DFT results

## Mo3B in #63
G₀W₀@r²SCAN results
excited-electron lifetime at 2 eV from one-shot GW: 8.3 fs
λ_IMFP of electrons at an energy of 2 eV (G0W0): 2.71 nm
λ_IMFP of electrons at an energy of 5 eV (G0W0): 0.9 nm
inelastic lifetime τ of 2 eV holes in the G0W0 approximation: 8.0 fs
hole IMFP at 2 eV (G0W0): 2.1 nm

## BiHg2I2 in P-1
HSE06 with spin-orbit coupling results
calculated bandgap energy: 1.59 eV

## Sc5Ag4Si6 in #71
r²SCAN results
volume: 17.6 Å^3/atom

## U2Rh12Si7 in #147
r²SCAN, with independent particles results
imaginary refractive index k of the film at 365 nm: 2.44
film refractive index at 365 nm: 2.33

## gugiaite (Ca2BeSi2O7)
r²SCAN results
low-frequency dielectric constant: 8.3

## kesterite copper zinc tin selenide in #82
r²SCAN+rVV10 results
magnetic moment: 0.00 μB/atom

## La6WO12 in #148
Boltzmann equation in r²SCAN results
wave-like tunneling fraction of the lattice thermal conductivity at 300 K from the Boltzmann transport equation with r2SCAN: 12.00 %
ratio of maximum to minimum directional lattice thermal conductivity at 300 K from the Boltzmann transport equation with the r2SCAN functional: 1.23
lattice thermal conductivity along the least conductive direction at 300 K (BTE, r2SCAN): 3.25 W/(m·K)
average frequency-normalised phonon linewidth at 300 K (Boltzmann transport, r2SCAN): 2.80 %
directionally averaged lattice contribution to the thermal conductivity at 300 K (DFT, r2SCAN): 3.5 W/(m·K)

## Mg6Au(1 1 1) surface in #63
r²SCAN results
work function Φ: 3.75 eV

## rock-salt ScN in Fm-3m
G₀W₀@r²SCAN, with spin-orbit coupling where it matters, averaged at 300 K, over all directions results
⟨m_h*⟩ (G₀W₀): 0.551 mₑ

## In3GaTe4 in I-42m
r²SCAN results
heat of formation: -0.37 eV atom⁻¹

## Ta4Nb2C5 in C2/m, (10-1) surface
r²SCAN results
work function Φ: 3.65 eV

## SrAg2SiSe4 in #23
r²SCAN+rVV10 results
compression modulus: 47 GPa

## ordered BeTe0.75Se0.25(1 1 4) surface in #115
r²SCAN+rVV10 results
VBM depth below vacuum: 5.63 eV

## AgCuHgSnTe4 in I-4
r²SCAN+rVV10 results
κ-weighted median phonon MFP (r2SCAN, BTE, 300 K): 90.8 nm
proportion of heat-carrying phonon scattering due to four-phonon interactions in an r2SCAN BTE calculation at 300 K: 26.7 %

## NaSrCu in #63
r²SCAN results
shear elastic modulus: 9 GPa
E: 22 GPa

## ordered SbTe0.5S2.5 in #63
HSE06+D3 results
calculated minimum direct energy gap: 0.74 eV
crystal density: 3.88 g cm⁻³
formation energy ΔE_cp relative to the most competing phases: 161 meV per atom

## NaAcS2 in #166, temperature: 300, grain: 20
r²SCAN results
LTC in the direction of easiest heat flow at 300 K from the phonon Boltzmann equation at the r2SCAN level: 2.46 W/(m·K)
isotopically pure average lattice thermal conductivity at 300 K (r2SCAN, BTE): 2.02 W/(m·K)
proportion of heat-carrying phonon scattering due to four-phonon interactions in an r2SCAN BTE calculation at 300 K: 14.0 %
κ-weighted median phonon MFP (r2SCAN, BTE, 300 K): 16.3 nm
r2SCAN phonon thermal conductivity in the a direction at 300 K from Boltzmann transport theory: 2.46 W/(m·K)
lattice thermal cond. κ_latt ∥ b (T = 300 K, r2SCAN, Boltzmann eq.): 2.46 W/(m·K)

## KCO2N5 in #14
HSE06 results
calculated bandgap energy: 4.21 eV

## Bi3O2S3 in #12
r²SCAN+rVV10 results
volume: 20.5 Å^3/atom
experiment: Bi3O2S3 (I4/mmm): volume = 20.31 Å³/atom (diffraction)

## BaPd2In3 in #191
r²SCAN results
magnetic moment: 0.00 μB/atom

## wurtz-stannite AgCd2GaS4
Boltzmann equation in r²SCAN results
wave-like tunneling fraction of the lattice thermal conductivity at 300 K from the Boltzmann transport equation with r2SCAN: 5.19 %
ratio of maximum to minimum directional lattice thermal conductivity at 300 K from the Boltzmann transport equation with the r2SCAN functional: 1.15
lattice thermal conductivity along the least conductive direction at 300 K (BTE, r2SCAN): 1.84 W/(m·K)
average frequency-normalised phonon linewidth at 300 K (Boltzmann transport, r2SCAN): 2.21 %
average lattice thermal conductivity at 300 K from the Boltzmann transport equation with r2SCAN: 1.98 W/(m·K)

## YRuGa3 in #221
r²SCAN results
width of the hyperbolic energy window: 0.00 eV
CIELAB chroma C*_ab: 4
CIE L*: 78
red–green coordinate a*: -2
b* component in CIE L*a*b* color space: 3
lowest of the three principal plasma energies: 3.43 eV

## BaRhSn in #14
r²SCAN results
volume: 29.3 Å^3/atom

## SrO3 in #41
HSE06 results
calculated minimum direct energy gap: 4.40 eV